First-principles data

rigid-ion Morse (force field) run on tetragonal GeSiO4 in No. 82, under biaxial strain of -3% in the (001) plane finished: V/N = 18.2 Å^3/atom
SevenNet-0 (machine-learned potential) run on rhombohedral SnZn2GeO6 in No. 146, under biaxial strain of +3% in the (10-10) plane finished: V/N = 11.2 Å^3/atom
PET-OMat-S (machine-learned potential) run on ilmenite-type MnSnO3 in R-3, +1.5% biaxial strain in the (0001) plane finished: V/N = 12.8 Å^3/atom; vs experimental value: unstrained MnSnO3 (R-3): volume 12.02 Å³/atom (diffraction)
SevenNet-l3i5 (machine-learned potential) run on hexagonal CuAgN in No. 187 finished: V/N = 14.6 Å^3/atom
EAM (force field) run on orthorhombic PtCo3Fe2 in No. 65 finished: V/N = 11.4 Å^3/atom
PBEsol run on Nb in Im-3m finished: V/N = 17.4 Å^3/atom; vs experimental value: volume 17.98 Å³/atom (diffraction)
AM05 run on tetragonal Li3AgH8N4 in No. 82, under biaxial strain of -3% in the (001) plane finished: V/N = 8.2 Å^3/atom
PBEsol run on cubic GaN, under biaxial strain of +1.6% in the (001) plane finished: V/N = 11.5 Å^3/atom; vs experimental value: unstrained GaN (P63mc): volume 11.52 Å³/atom (diffraction)
PET-MAD-S 1.6 (machine-learned potential) run on orthorhombic MoWNb2 in No. 25, P = 8 GPa finished: V/N = 16.1 Å^3/atom
GFN1-xTB (tight binding) run on monoclinic Ni2CoIrSi4 in No. 6, under biaxial strain of +2.4% in the (001) plane (remark: doubtful: it relaxed to a cell whose proportions differ from the given one's by over 8%) finished: V/N = 14.1 Å^3/atom
PET-MAD-S 1.6 (machine-learned potential) run on rhombohedral VZrSi2 in No. 166 (remark: doubtful: it relaxed to a cell whose proportions differ from the given one's by over 8%) finished: V/N = 16.8 Å^3/atom
SevenNet-l3i5 (machine-learned potential) run on Ru3CoAl6 in P3m1, +0.5% uniaxial strain along [1-100] finished: V/N = 15.2 Å^3/atom